Q: What does DFT-r2SCAN give for Sc2ON (Fd-3m, no. 227)?
A: The modulus of elasticity in shear is 143 GPa and the modulus of elasticity is 347 GPa.

Q: What does r2SCAN+rVV10 give for the (100) face of MgBeI4 (I222, no. 23)?
A: The surface energy σ is 0.09 J/m2.

Q: What does DFT-r2SCAN give for dibarium trisilicate (P2_1, no. 4)?
A: The net magnetization is 0.00 μB per atom.

Q: What does DFT-r2SCAN give for Y7Th2C3N3F6 (P3m1)?
A: The formation energy per atom is -2.42 eV/atom.

Task: estimate the DFT-r2SCAN result for Ti5N2 (C2/c, no. 15).
Answer: net magnetization 0.00 μB per atom

When BiAsO4 (phase not stated) is measured, the formation enthalpy is -795.21 kJ/mol (298.15 K).
Task: estimate the DFT-r2SCAN result for bismuth(III) arsenate (P2_1/m, no. 11).
Answer: formation energy per atom -1.42 eV/atom

Task: estimate the DFT-r2SCAN result for the (0001) surface of RuIrCu2 (P-3m1).
Answer: E_vac − E_F 4.46 eV

Task: estimate the DFT-HSE06 result for Sr2CaONH (Pnma, no. 62).
Answer: net magnetization 0.00 μB per atom

Q: What does DFT-HSE06 give for B4As3P (Pmn2_1, no. 31)?
A: The theoretical smallest direct band-gap energy E_g,dir is 1.79 eV and the theoretical band gap in the presence of spin-orbit coupling is 1.63 eV.

Task: estimate the DFT-r2SCAN result for Bi16HgZr15O56 (P1, no. 1).
Answer: theoretical band gap 0.79 eV

Q: What does DFT-HSE06 give for Cs2PbW3O12 (P4_332, no. 212)?
A: The theoretical band gap is 3.82 eV.

Task: estimate the HSE06+D3 result for Bi3AsS6 (P2_1/m, no. 11).
Answer: cell volume per atom 24.2 Å^3/atom

Task: estimate the DFT-PBEsol result for Ta6CN2 (P312, no. 149).
Answer: bulk elastic modulus 299 GPa

Task: estimate the DFT-r2SCAN result for Ti2Pd2Pt (Cmcm, no. 63).
Answer: net magnetization 0.00 μB per atom

Task: estimate the derived from HSE06, and from the study of doping limits (r2SCAN, against HSE06's band edges) result for Zn2OSe (I-42d).
Answer: energy difference between the n-type and p-type doping limits 2.77 eV

Q: What does DFT-r2SCAN give for the (100) face of Th2TaVN6 (P2_1/c, no. 14)?
A: The surface energy σ is 1.35 J/m2.

Task: estimate the DFT-r2SCAN result for Ti5Pt2B8 (Pmmm).
Answer: bulk elastic modulus 246 GPa

Q: What does DFT-r2SCAN give for the (2-1-12) face of Tm6YP3S6 (P-31m, no. 162) (against: TiO2) (remark: 4f levels left out)?
A: The semilocal IP is 4.82 eV and the χ (semilocal DFT) is 4.04 eV.

Q: What does r2SCAN+rVV10 give for W2MoZn3Al6 (P2_1/m, no. 11)?
A: The calculated density is 7.86 g cm⁻³, the cohesion energy is 4.37 eV/atom and the Fermi-level density of states is 0.06 per eV per atom.

Task: estimate the DFT-r2SCAN result for the (100) face of Sc2CO (I4_1/amd, no. 141) (remark: on (100), N next to Sc, H to C and Sc).
Answer: activation barrier E_a for NH3(ads) dissociation calculated with the r2SCAN functional 0.55 eV and energy of the NH3 dissociation transition state with the r2SCAN functional -0.2 eV

Task: estimate the the study of doping limits (r2SCAN+rVV10, against HSE06's band edges) result for Ge4Se3S (Pm, no. 6).
Answer: n-type Fermi-level limit below E_C 0.58 eV

Q: What does derived from r2SCAN, and from the RPA on the lowest face (on RPBE's orbitals, with r2SCAN's relaxation) give for AlSiO3 (P-31m, no. 162)?
A: The Griffith critical stress intensity factor from the random-phase approximation is 0.87 MPa √m.

Q: What does G0W0@r2SCAN give for Ca4H5(NH)(NH2) (Cm)?
A: The theoretical difference between the direct and fundamental G0W0 band gaps without excitonic effects is 0.93 eV.

Q: What does DFT-r2SCAN give for the (100) face of InAlO3 (C2/m, no. 12)?
A: The IP is 6.90 eV.

Task: estimate the DFT-r2SCAN result for Hf2TaC2Sb (P63/mmc).
Answer: net magnetization 0.00 μB per atom

Q: What does G0W0@r2SCAN (with r2SCAN's spin-orbit coupling added) give for cadmium oxyorthosilicate (P4/nmm, no. 129)?
A: The theoretical direct QP gap (G₀W₀+SOC) is 2.85 eV and the theoretical energy difference between the lowest direct and fundamental quasiparticle gaps (G₀W₀ including spin–orbit coupling) is 0.00 eV.

Task: estimate the DFT-r2SCAN result for Ca9In10Si12O48 (F222, no. 22).
Answer: cell volume per atom 11.8 Å^3/atom

Task: estimate the DFT-r2SCAN result for CuInPb2 (Cmcm).
Answer: modulus of elasticity in shear 13 GPa and modulus of elasticity 36 GPa

Task: estimate the DFT-r2SCAN result for K5Mo4SbO16 (P-1, no. 2).
Answer: cell volume per atom 16.6 Å^3/atom

Q: What does DFT-r2SCAN give for Mo2FeAl3 (R-3m, no. 166)?
A: The formation energy per atom is -0.21 eV/atom.

Q: What does DFT-HSE06 give for AlTe (R-3m)?
A: The theoretical band gap is 1.45 eV.

As measured, NbO(PO4) (P4/n) has a volume of 11.97 Å³/atom (diffraction).
Q: What does DFT-r2SCAN give for niobyl phosphate (Cmc2_1, no. 36)?
A: The cell volume per atom is 14.9 Å^3/atom.